{"formula": "ordered In0.5Al0.5N", "sg": "P3m1", "case": "neutral missing Al atom, 36-atom supercell", "xc": "GGA-PBEsol", "average outward relaxation of the first-neighbor shell around the defect [Å]": 0.356, "maximum host-atom displacement [Å]": 0.398}
{"formula": "Co2PtNi4", "sg": "C2/m", "xc": "r²SCAN", "mean density of states in a window of roughly ±0.4 eV centred on EF [states/eV per atom]": 1.119, "spin polarisation in the vicinity of the Fermi level [%]": -73.08, "max. atomic spin moment ms [Bohr magnetons]": 1.987}
{"formula": "ordered In0.5Ga0.5P", "sg": "R-3m", "xc": "GGA-PBEsol", "lattice parameter along the a axis [Å]": 3.728, "unit-cell edge length c [Å]": 18.29, "theoretical density [g/cc]": 5.576, "average nearest-neighbour interatomic distance [Å]": 2.599, "shortest interatomic distance d_min [Å]": 2.558}
{"formula": "ordered MgSn0.5Si0.5N2 (100)", "sg": "I-4", "case": "t_film = 4.7 Å", "xc": "GGA-PBEsol", "IP [eV]": 4.44}
{"formula": "ZnN4H8Br2", "sg": "C2/m", "xc": "rSCAN", "calculated maximum bandgap in the neighbourhood of the Fermi energy [eV]": 4.980, "calculated occupied-unoccupied gap [eV]": 4.980}
{"formula": "AlB2-type CrB2", "experiment": "volume = 7.82 Å³/atom (diffraction)", "xc": "CHGNet 0.3.0 (machine-learned potential)", "average volume per atom [A^3/atom]": 7.5}
{"formula": "ordered Sc0.6Al0.4N", "sg": "R-3m", "case": "Hf substitutional on Sc (site 1 of 2), 16.7% Hf doping", "xc": "GGA-PBE", "calculated occupied-unoccupied gap [eV]": 0.000}
{"formula": "La2Ni3PdZn3Ge3", "sg": "P3m1", "xc": "PET-OMat-S (machine-learned potential)", "average volume per atom [A^3/atom]": 17.3}